How well do first-principles methods describe Gd3NiSi2 (Pnma)?

Net moment: calculated: DFT-r2SCAN 3.717 μB/atom | experiment: 3.6 μB/atom (by magnetisation measurements, on an annealed sample)
Volume: calculated: DFT-r2SCAN 22.4 Å³/atom | experiment: 22.32 Å³/atom (diffraction)
Density: calculated: DFT-r2SCAN 7.25 g/cm³ | experiment: 7.27 g/cm³ (X-ray density, X-ray diffraction)